DFT results

ScAuSi [P-6m2] by DFT (r2SCAN) => volume 18 Å³/atom; vs expt.: volume = 17.42 Å³/atom (diffraction)
Co3Ga2 [P4/mmm] by DFT (r2SCAN) => density 9.06 g/cm³, energy above competing phases 18 meV/atom, cohesive energy 4.08 eV/atom, states at Fermi level 0.51 per eV per atom